crystal; space group; system; functional; remark; result; measured
PdNiSi; P-62m; (10-10) facet, d_slab = 5.3 Å; DFT-r2SCAN; doubtful: it includes the strain energy of another functional's geometry; surface energy per unit area 1.88 J/m^2; -
2H-lead iodide; -; 2D form, 3L; r2SCAN+D3(BJ); -; CBM depth below vacuum 3.75 eV; -
wurtzite magnesium telluride; -; (10-10) facet, d_slab = 16.0 Å; r2SCAN+D3(BJ); doubtful: it includes the strain energy of another functional's geometry; surface energy per unit area 0.44 J/m^2; -
ordered Na0.75Li0.25I; Pm-3m; -; DFT-PBEsol; doubtful: the cell and its end members may not have kept one structure; enthalpy of mixing ΔH_mix from the Fm-3m end members NaI and LiI 17.66 meV per atom; -
Mg4I3Br5; -; S substituting for I (site 2 of 3) in a sheet, 16.7% S; HSE06@PBE; -; CBM depth below vacuum 5.53 eV; -
Ta5NbN6; Pm; neutral Nb-on-Ta antisite (site 5 of 5), 24-atom cell, from the pure elements; r2SCAN+rVV10; -; formation energy 0.03 eV; -
NaBiTe2; R-3m; Sn_Bi, 1 of 7 replaced; DFT-HSE06; -; "computed largest gap near EF 0.730 eV; computed HOMO-LUMO gap 0.211 eV; total spin magnetic moment of the cell 1 μ_B; max. atomic spin moment ms 0.175 μ_B"; -
BP; P-6m2; sheet, 2 layers; DFT-r2SCAN; doubtful; ionization potential 5.37 eV; -
ordered Mg2Si0.5Ge0.5; P4/mmm; -; DFT (LDA); -; Debye temperature from elastic constants 512.4 K; -
Si5C3Ge2; P3m1; neutral Si-on-C antisite (site 1 of 3), 30-atom cell, from the pure elements; AM05; doubtful: it includes the strain energy of another functional's geometry; formation energy 0.37 eV; -
GaAl2N3; Cm; Hg_Ga (site 2 of 2), 1 of 6 replaced; RPBE; -; "computed largest gap near EF 2.272 eV; computed HOMO-LUMO gap 0.000 eV"; GaAl2N3 (alloy, P63mc): band gap 4.87 eV (film, optical transmittance and reflectance)
ordered Mo0.5W0.5Se2; C2/m; -; rev-vdW-DF2; doubtful: it includes the strain energy of another functional's geometry; formation enthalpy -0.59 eV/atom; -
In7PAs6; R3; Cu_i×, 28-atom simulation cell, with respect to the elemental phases; DFT-PBEsol; doubtful: the cell, or its vacuum, may be too small for this result; formation energy 1.51 eV; -
Ge2NBr; Pmn21; sheet, 1 layer; PBE0@PBE; -; ionization potential 6.14 eV; -
ordered GaTe0.5Se0.5; P-3m1; 2D form, thickness 1 layer; optB86b-vdW; doubtful; ionization potential 5.21 eV; -
SrSnNCl; R3m; Tl substituting for Sr, 14.3% Tl; PBEsol+D3; -; "total spin magnetic moment of the cell 0.969 μ_B; max. atomic spin moment ms 0.124 μ_B"; -
InBN2; Cm; -; DFT-PBE; -; volume per atom 10.3 Å³/atom; -
Ag5HgSn2; Pm; Pb_Ag (site 5 of 5), with 20% lead; DFT-r2SCAN; -; "lattice constant a 6.690 Å; unit cell dimension b 4.529 Å; unit cell dimension c 5.910 Å; average distance from the dopant site to its 12 nearest neighbors 3.292 Å; ΔV/V (per-atom volumes) 13.17 %"; -
Al5As2Sb3; I-4m2; (100) surface, 4.2 Å film; DFT-PBEsol; -; surface energy per unit area 0.57 J/m^2; -
titanium monosilicide; Cmmm; (0 1 0) facet, d_slab = 16.8 Å; DFT-PBEsol; -; electron work function 3.39 eV; -
ordered InP0.5Sb0.5; R3m; -; DFT-r2SCAN; -; formation enthalpy -0.25 eV/atom; -
GaAlN2; Pmn21; (100) surface, 9.4 Å film; DFT (LDA); doubtful: it includes the strain energy of another functional's geometry; surface energy per unit area 2.27 J/m^2; -
ordered Ta0.5Nb0.5C; P4/mmm; -; MACE-MPA-0 (machine-learned potential); -; "polycrystalline shear modulus in the Voigt-Reuss-Hill approximation 199.1 GPa; modulus of elasticity (Hill average) 504.9 GPa; elastic stiffness coefficient c11 617.5 GPa; elastic stiffness coefficient c12 288.1 GPa; elastic stiffness coefficient c13 185.2 GPa; elastic stiffness coefficient c33 707.6 GPa"; -
RuCoSi2; P21; (1 0 0) facet, d_slab = 4.6 Å; DFT-PBEsol; -; "mean nearest-neighbor separation 2.317 Å; slab thickness between the outermost nuclei 3.343 Å; shortest interatomic contact 2.309 Å"; -